Computed values

K₃CdB₅O₁₀ (P2₁/c, monoclinic) | HSE06 hybrid DFT (remark: it relaxed far from the starting structure) | mean atomic volume 15 Å3/atom [expt.: volume = 13.75 Å³/atom (296 K, diffraction)]
melilite-type Sr₂CdGe₂OS₆ | GGA-PBEsol | unit-cell parameter a 9.590 angstrom | cell length c 6.150 angstrom [expt.: a = 9.573 Å (tetragonal)]
rutile-type nickel fluoride | rev-vdW-DF2 | polycrystalline shear modulus G 37.8 GPa | E_iso 102 GPa | Poisson's ratio of a randomly oriented polycrystal 0.353 | elastic stiffness c11 133 GPa | elastic stiffness c12 111 GPa | elastic stiffness c13 89.5 GPa [expt.: shear modulus = 45.9 GPa (rutile, 300 K, Hill average from single-crystal elastic constants, ultrasonic pulse), Poisson's ratio = 0.331 (rutile, 300 K, Hill average from single-crystal elastic constants, ultrasonic pulse), C11 = 145 GPa (300 K, ultrasonic pulse superposition), C12 = 110.4 GPa (300 K, ultrasonic pulse superposition), C13 = 90.9 GPa (300 K, ultrasonic pulse superposition)]
hcp gadolinium | r²SCAN0 | μ_spin(Gd) 7.68 μB [expt.: ordered moment = 6.44 μB (single crystal, for Gd, local 4f moment by spin density integration, below saturation at unstated measurement temperature, excludes conduction electron polarization, polarized neutron diffraction)]
SbF₃ (antimony trifluoride) (Ama2, orthorhombic) | rVV10 | unit-cell parameter a 7.217 angstrom | b-axis length 7.353 angstrom | cell length c 4.768 angstrom [expt.: a = 7.26, b = 7.46, c = 4.95 Å (single crystal, single-crystal diffraction, on the paper's own axes)]
Ca₄GdO(BO₃)₃ (GdCOB) (Cm, monoclinic) | r2SCAN meta-GGA (remark: in its own antiferromagnetic order) | net magnetization 0.0 μB/atom
rhombohedral Sb2Te3 (R-3m) | GGA-PBE | heat of formation -0.1 eV atom⁻¹ [expt.: formation enthalpy = -59.05 kJ/mol (powder, 298 K, EMF with glycerol electrolyte)]
rock-salt CaSe (Fm-3m) | HSEsol (remark: of the electrons alone, at long wavelengths) | index of refraction (n) 2.25 | optical birefringence 0.000 [expt.: refractive index = 2.274 (B1, at 589 nm)]
D022 VNi₃ | r²SCAN+D3 | heat of formation -0.2 eV atom⁻¹
monticellite (calcium magnesium orthosilicate) (Pnma, orthorhombic) | GGA-PBE | bulk modulus 99 GPa [expt.: bulk modulus = 113 GPa (monticellite, single crystal, pressure derivative assumed 4, static compression XRD)]
theta-iron carbide | vdW-DF2 | net magnetization 1.4 μB/atom [expt.: saturation moment per atom = 1.2 μB (cementite, 291 K, average per Fe atom at 18 C)]
HfGeO₄ (hafnium germanate) (I4₁/a, tetragonal) | r2SCAN meta-GGA | polycrystalline shear modulus G 104 GPa | E_iso 272 GPa | Poisson's ratio of a randomly oriented polycrystal 0.309 | elastic stiffness c11 443 GPa | elastic stiffness c12 183 GPa | elastic stiffness c13 144 GPa
BiMnO₃ (bismuth manganite) (C2/c, monoclinic) | r²SCAN+D3 | net magnetization 0.8 μB/atom [expt.: saturation moment per atom = 0.72 μB (monoclinic perovskite)]
L12 Mn3Ir (Pm-3m) | r2SCAN meta-GGA | cohesive energy per atom 4.57 eV atom⁻¹
C15 ZrZn2 (Fd-3m) | r2SCAN meta-GGA | unit-cell parameter a 7.357 angstrom [expt.: a = 7.397 Å (diffraction)]
FeGe(OH)₆ (P1, triclinic) | r²SCAN0 | net magnetization 0.1 μB/atom
tugarinovite (molybdenum dioxide) | optB88-vdW | unit-cell parameter a 5.572 angstrom | b-axis length 4.893 angstrom | cell length c 5.660 angstrom | angle between the a and c axes 119.98 ° [expt.: a = 5.611, b = 4.856, c = 5.628 Å (monoclinic, on the paper's own axes)]
rock-salt sodium bromide | r2SCAN meta-GGA | Γ-point TO mode frequency 139 cm⁻¹ [expt.: zone-centre TO phonon = 135 cm⁻¹ (far-infrared spectroscopy)]
omega-tungsten diboride | AM05 | elastic stiffness c33 741 GPa | elastic stiffness c44 248 GPa | elastic stiffness c66 234 GPa
corundum-type titanium(III) oxide | rVV10 | heat of formation -3.1 eV atom⁻¹ [expt.: formation enthalpy = -1520.9 kJ/mol (β, 298 K)]
FeI₂ (iron(II) iodide) (P3̄m1, trigonal) | r²SCANh | mean atomic volume 34 Å3/atom
half-Heusler niobium iron antimonide | HSE06 hybrid DFT | theoretical band gap Eg 1.3 eV [expt.: band gap = 0.51 eV (at an unstated temperature, from high-temperature transport measurements)]
rock-salt lanthanum monotelluride (Fm3̄m, cubic) | vdW-DF-cx | unit-cell parameter a 6.406 angstrom [expt.: a = 6.41 Å (rock-salt)]
B33 ZrNi (Cmcm) | AM05 | unit-cell parameter a 3.252 angstrom | b-axis length 9.876 angstrom | cell length c 4.024 angstrom [expt.: a = 3.262, b = 9.972, c = 4.103 Å (orthorhombic Cmcm, 300 K, powder XRD, on the paper's own axes)]
barite-type barium chromate, on the r2SCAN structure | DD-RSH-CAM with spin-orbit coupling | theoretical band gap Eg 6.3 eV [expt.: band gap = 2.63 eV]
PdSe (P42/mbc) | HSE06 hybrid DFT | theoretical band gap Eg 0.9 eV [expt.: PdSe (B34, P42/m): band gap = 0.2 eV (polycrystal, thermal gap, n-type)]
In₄Te₃ (tetraindium tritelluride) (Pnnm, orthorhombic), on the r2SCAN+rVV10 structure | r²SCANh | theoretical direct gap Eg^dir 0.65 eV [expt.: band gap = 0.46 eV]
rhombohedral neodymium aluminate | r2SCAN meta-GGA | mean atomic volume 11 Å3/atom [expt.: volume = 10.69 Å³/atom (diffraction)]
Heusler Ni₂NbAl | vdW-DF3-opt2 | unit-cell parameter a 5.957 angstrom [expt.: a = 5.97 Å]
LaCuOSe (lanthanum copper oxyselenide) (P4/nmm, tetragonal) | B3LYP | unit-cell parameter a 4.116 angstrom | cell length c 9.102 angstrom [expt.: a = 4.067, c = 8.801 Å]
Ni₂TiAl (Fm3̄m, cubic) | MS2 | μ_spin(Ni) 0.34 μB
pyrite-type rhodium diselenide | HSE06+D3 | unit-cell parameter a 5.935 angstrom [expt.: a = 6.002 Å (pyrite, 66.7 at.% Se, X-ray powder diffraction)]